Calculated properties

Li2PBiO6 (space group R3) by B3LYP → calculated band gap Eg 3.3 eV
HfZr3O8 (space group Pm-3m) by LDA → calculated band gap Eg 3.3 eV
Tl2Ge2Br3I3 (space group Cm) by HSE06@PBE → calculated band gap Eg 0.9 eV
Cu3VSeS3 (space group R3m) by PBE0 → calculated band gap Eg 2.8 eV
SnPbSe2, sheet by HSE06 → calculated band gap Eg 1.6 eV
B20 iron monosilicide by SCAN → calculated band gap Eg 0.4 eV; vs measured: band gap 0.06 eV (B20, approximate value)
Al₂Ga₂O₈Si (space group C2/m, No. 12) by PBE → calculated band gap Eg 3.2 eV
RuCo2NiSi8 (space group Cm), at 12 GPa by optB88-vdW → calculated band gap Eg 0.0 eV
KSbZn (space group P6₃mc, No. 186) by HSE06@PBE → calculated band gap Eg 1.0 eV
Pt₂SSe₇Sn₂ (space group P3m1, No. 156) by r2SCAN+rVV10 → calculated band gap Eg 0.0 eV
CdGe₃Mg₂O₆ (space group Cm, No. 8), at 9 gigapascals by HSE06@PBE → calculated band gap Eg 1.5 eV
Sc4AlN5 (space group R-3m), +5.4% shear strain between [11-20] and [0001] by PBEsol → calculated band gap Eg 0.0 eV
GaN₆Y₅ (space group Amm2, No. 38) by PBEsol → calculated band gap Eg 0.8 eV
Al₂AsP (space group R3m, No. 160), at 6 gigapascals by PBE0@PBE → calculated band gap Eg 2.6 eV
FeNbO₆Pb₂ (space group Pmm2, No. 25), antiferromagnetic order between adjacent (100) planes by LAK → calculated band gap Eg 1.8 eV; vs measured: PbFe0.5Nb0.5O3 (perovskite, Cm): band gap 2.67 eV (ceramic)
CuSi₄Ti₂Zn (space group P4̄m2, No. 115), +3.6% (110) biaxial strain by RPBE → calculated band gap Eg 0.0 eV